Calculated properties

With PET-OMat-S (machine-learned potential), we obtain for Ga2 In1 Sb3 (C2221, No. 20) a volume of 32.1 Å³ per atom.
Calculations on Mg1 O3 Zn2 (I-4m2, No. 119) with PBEsol+U yield a volume of 11.4 Å³ per atom.
Experiment gives TiSi2 (Fddd) a volume of 14.14 Å³/atom (diffraction). Calculations on C54 TiSi2 with vdW-DF3-opt1 yield a volume of 14.0 Å³ per atom.
Calculations on Ti1 Zn4 Zr1 (F-43m, No. 216) with BEEF-vdW yield a volume of 16.3 Å³ per atom.
Calculations on Ti2ZnGe3 (Amm2) (+2% biaxial strain in the (100) plane) with PET-OMAD-S (machine-learned potential) yield a volume of 15.7 Å³ per atom.
With r²SCAN, we obtain for Mg1 N1 O1 Sc1 (P4/mmm, No. 123) (at 2.5 GPa) a volume of 10.5 Å³ per atom.
Experiment gives unstrained Cu2O (Pn-3m) a volume of 12.97 Å³/atom (diffraction). With r²SCAN, we obtain for cuprite Cu2O (-1.5% uniaxial strain along [110]) a volume of 12.7 Å³ per atom.
With PET-OMAD-S (machine-learned potential), we obtain for Hf1 Sc1 W4 (F-43m, No. 216) a volume of 18.0 Å³ per atom.
Calculations on Al2B3N5 (I-4m2) (at 2 GPa) with r²SCAN+D3(BJ) yield a volume of 7.4 Å³ per atom.
In experiments on unstrained CsCdCl3 (Pm-3m), the volume is 28.12 Å³/atom (diffraction). With SevenNet-0+D3(BJ) (machine-learned potential), we obtain for cubic CsCdCl3 (Pm-3m) (+4.5% biaxial strain in the (001) plane) a volume of 31.1 Å³ per atom.
Calculations on Nb1 Pt2 S6 Se2 Ta1 (Cm, No. 8) with HSE06+D3(BJ) yield a volume of 18.1 Å³ per atom.
With MS-PBEl, we obtain for Nb2 Zn1 (P4/nmm, No. 129) a volume of 16.9 Å³ per atom.